{"compound": "beta-brass (CuZn)", "space_group": "Pm-3m", "method": "DFT (r2SCAN)", "N(E) within ~0.2 eV of E_F [states/eV per atom]": 0.236}
{"compound": "BaPb2C2O6F2", "space_group": "R-3m, No. 166", "system": "-0.75% biaxial strain parallel to (10-10)", "method": "rev-vdW-DF2", "average volume per atom [Å³/atom]": 13.8, "measured": "unstrained BaPb2C2O6F2 (R-3m): volume 14.03 Å³/atom (293 K, diffraction)"}